Within DFT-HSE06, a (100)-oriented ordered Ga0.2Al0.8Sb surface (I-4m2) (d_slab = 8.7 Å) is found to have an ionization energy of 5.21 eV.

a (100)-oriented AuPt surface (Cmmm) (d_slab = 6.9 Å) was studied in DFT-PBEsol, where its surface energy per unit area equals 2.08 J m⁻².

Ir substituting for Ni in NiHgF6 (R-3) (1 in 4) was studied in DFT-r2SCAN, where its net spin magnetic moment per cell equals 1 μ_B and its maximum spin magnetic moment on a single atom equals 0.858 μ_B.

Within DFT-PBEsol, AlB2Fe2 MAB phase is found to have a cell volume per atom of 9.0 Å3/atom. In the lab, it shows a volume of 9.28 Å³/atom (diffraction).

a (001)-oriented MoPtTi3 surface (Cmcm) (d_slab = 8.8 Å) was studied in EAM (force field), where its surface energy per unit area equals 1.65 J m⁻².

ordered BaCd0.5Zn0.5OS (P3m1) was studied in DFT-HSE06, where its lattice constant a equals 4.130 Å and its length of lattice vector c equals 12.34 Å.

Within DFT-PBEsol, a (001) film of nickel monosilicide (thickness: approx. 8 Å) is found to have a density of states within about 0.2 eV of the Fermi energy of 0.456 states/eV per atom.

Within rVV10, Br substituting for Se (site 3 of 4) in In8Te3Se4S (P3m1) (1 in 12) (remark: doubtful) is found to have a ΔE_sub of 0.19 eV.

a (100)-oriented cerium gallate surface (Pnma) (d_slab = 8.2 Å) was studied in DFT-PBEsol, where its density of states within about 0.2 eV of the Fermi energy equals 1.566 states/eV per atom, its spin polarisation of the electronic states near the Fermi level equals 92.37 % and its maximum spin magnetic moment on a single atom equals 0.772 μ_B.

A neutral Rh-on-Se antisite defect in NaRhSe2 (R-3m) (28-atom cell, μ_i = μ_i(pure element)) was studied in DFT-PBEsol, where its E_f equals 3.31 eV.

Within HSE12, a (001)-oriented As2CuMn2O8 surface (P-1) (d_slab = 6.2 Å) is found to have a computed band gap E_g of 3.89 eV.

Within DFT-PBEsol, a neutral H interstitial in TaMoCo5Al (Amm2) (32-atom cell, from the pure elements) is found to have an E_f of 0.03 eV.

a (010)-oriented SnTe4Y4 surface (C2/m) (d_slab = 6.4 Å) was studied in SCAN+rVV10, where its density of states within about 0.2 eV of the Fermi energy equals 0.531 states/eV per atom.

MgYAuCu (F-43m) was studied in r2SCAN+D3(BJ), where its density of states within about 0.2 eV of the Fermi energy equals 0.583 states/eV per atom and its Fermi velocity averaged over the Fermi surface equals 6.162 10⁵ m/s.

A neutral missing Zn atom (site 1 of 2) in Cu3PtZn4 (Pmma) (32-atom supercell) was studied in r2SCAN+SOC, where its density of states within about 0.4 eV of the Fermi energy equals 0.291 states/eV per atom.

Ba2Mg6Si3 (P-62m) was studied in SCAN+rVV10, where its density of states within about 0.4 eV of the Fermi energy equals 0.359 states/eV per atom.